ZnHg$_{5}$Se$_{4}$Te$_{2}$ (P3m1, trigonal) by optPBE-vdW => computed band gap 0.00 eV
C40 tantalum digermanide by r2SCAN+SOC => volume 16.0 Å³/atom; vs lab value: volume 15.79 Å³/atom (diffraction)
CsGaGeSeS3 (P1) by r2SCAN+D3(BJ)-ATM => computed band gap 1.97 eV
manganese zinc carbide (Mn$_{3}$ZnC) (Pm$\bar{3}$m, cubic) by r2SCAN (remark: doubtful: two programs disagree under PBEsol) => net magnetic moment 1.98 μB/atom; vs lab value: saturation moment per atom 0.948 μB (perovskite, printed per Mn atom)
cubic trisodium antimonide, (001) biaxial strain, ε = +1.5% by PBEsol on HSE06 bands with spin–orbit coupling => electron mobility at 300 K (mean over directions) 780.8 cm²/(V s), electron mobility at 300 K (in the strained plane, on average) 774.3 cm²/(V s), electron mobility at 300 K (normal to the strained plane) 793.6 cm²/(V s), hole mobility at 300 K (mean over directions) 22.57 cm²/(V s), hole mobility at 300 K (in the strained plane, on average) 22.65 cm²/(V s), hole mobility at 300 K (normal to the strained plane) 22.42 cm²/(V s)
powellite (calcium molybdenum oxide), ε_[001] = +2%, uniaxial by r2SCAN => mean transverse strain -0.445 %
rubidium cadmium thallium chloride (RbCdTlCl$_{6}$) (P312, trigonal) by r2SCAN (remark: doubtful) => hole mass (harmonic mean over directions) 6.576 m_e
CsCdHgGaSe$_{4}$ (C2, monoclinic) by r2SCAN+D4 => hole mass (harmonic mean over directions) 1.219 m_e
Zn$_{4}$SeTe$_{3}$ (Amm2, orthorhombic) by PET-OMAD-S (machine-learned potential) => bulk modulus 51 GPa
calcium gold silicide (CaAu$_{2}$Si$_{2}$) (I4/mmm, tetragonal) by PBEsol => phonon-limited resistivity at 300 K 12.7 μΩ cm
KAlGeO$_{4}$ (I$\bar{4}$, tetragonal) by SevenNet-0+D3(BJ) (machine-learned potential) => bulk modulus 51 GPa
Mg3ZnSi4O12 (C2) by r2SCAN => density 2.641 g/cm³, mean distance to the nearest neighbour 1.682 Å, lattice constant a 10.91 Å, lattice constant b 10.80 Å, lattice constant c 5.451 Å, β of the conventional cell 120.0 °
sodium indium gallium oxide (Na$_{3}$In$_{2}$GaO$_{6}$) (P$\bar{3}$1m, trigonal), ε_[0001] = -1%, uniaxial by r2SCAN+rVV10+SOC => computed smallest direct gap 3.008 eV
calcium lanthanum selenide (Ca$_{2}$LaSe$_{3}$) (Immm, orthorhombic) by r2SCAN => volume 26.9 Å³/atom
rubidium dibromoiodate (RbIBr$_{2}$) (R$\bar{3}$m, rhombohedral), fixed CsIBr$_{2}$ cell by r2SCAN => mean distance to the nearest neighbour 2.990 Å, mean distance from the Rb site to its 8 nearest neighbours 3.829 Å
copper indium zirconium selenide (CuInZrSe$_{3}$) (P2$_{1}$/m, monoclinic) by HSE06 => mean electron effective mass 0.80 m_e
ZrNb₂ReS₈ (P3m1), +1.6% (0001) biaxial strain by rVV10 (remark: doubtful) => density of states within about 0.4 eV of the Fermi level 0.558 states/eV per atom
Pb2ZrTiO6 (Cm) by MACE-MPA-0 (machine-learned potential) (remark: without LO-TO splitting) => highest zone-center phonon frequency 684 cm-1
Si7C (Amm2) by PET-OMat-S (machine-learned potential) (remark: without LO-TO splitting) => highest zone-center phonon frequency 629 cm-1
magnesium cadmium sulfide (MgCd$_{2}$S$_{3}$) (Cmc2$_{1}$, orthorhombic) by r2SCAN => lowest optical phonon at the zone centre (negative if imaginary) 48.78 cm⁻¹, mean electronic relative permittivity 4.746, long-wavelength refractive index (mean over directions) 2.179
magnesium mercury zinc telluride (Mg$_{2}$HgZn$_{2}$Te$_{5}$) (R3m, rhombohedral) by WC => hole mass (harmonic mean over directions) 0.180 m_e
Au$_{2}$AsPO$_{8}$ (C2, monoclinic) by r2SCAN => volume 14.7 Å³/atom
intermetallic Ta$_{2}$PdAuAl$_{2}$ (C2/m, monoclinic) by HSE03 => computed band gap 0.00 eV
lithium tantalum niobium selenide (Li$_{2}$TaNbSe$_{6}$) (R3, rhombohedral) by PBEsol => hole mass (harmonic mean over directions) 0.347 m_e, shear modulus (Hill average) 13.16 GPa, Young's modulus (Hill average) 36.26 GPa, highest zone-centre vibration of the computed cell 317.5 cm⁻¹, energy of mixing from LiTaSe3 and LiNbSe3 in the R3c structure -0.486 meV/atom, Poisson's ratio (Hill average) 0.378
Ga$_{4}$Se$_{3}$Te$_{3}$ (Cm, monoclinic) by HSE06+D3 => computed band gap 1.00 eV
Cd$_{2}$HgZnSe$_{3}$S (Pmm2, orthorhombic), (001) biaxial strain, ε = +2.4% by HSE06 => lattice constant a 4.294 Å, lattice constant b 8.686 Å, lattice constant c 5.782 Å, density 5.849 g/cm³, mean distance to the nearest neighbour 2.541 Å, shortest distance from Hg to its first shell of neighbours 2.661 Å
Ba2LaNbO6 (R-3) by HSE06 => computed band gap 4.68 eV
perovskite KZnF3 (Pm-3m), at 10 GPa by HSE06 => lattice constant a 3.943 Å, density 4.374 g/cm³, mean distance to the nearest neighbour 2.135 Å, shortest distance from K to its first shell of neighbours 2.788 Å, longest distance from K to its first shell of neighbours 2.788 Å, change in volume -9.696 %; vs lab value: KZnF3 (cubic perovskite, Pm-3m) at ambient pressure: a = 4.056 Å, density 4.024 g/cm³ (295 K, X-ray density)
intermetallic Mn$_{2}$NiAl$_{3}$ (P4/mmm, tetragonal) by PBEsol => formation energy -0.38 eV/atom
Ca3AlAsO3 (P63/mmc) by r2SCAN+D4 => hole mass (harmonic mean over directions) 0.602 m_e
C15 NbCr$_{2}$ (Fd$\bar{3}$m, cubic), (001) biaxial strain, ε = +0.5% by HISS => volume 13.3 Å³/atom; vs lab value: unstrained NbCr2 (Fd-3m): volume 14.13 Å³/atom (diffraction)
titanium nickel germanide (TiNiGe) (P$\bar{6}$m2, hexagonal), fixed TiIrGe cell by HSE06 (remark: without LO-TO splitting) => highest zone-center phonon frequency 234 cm-1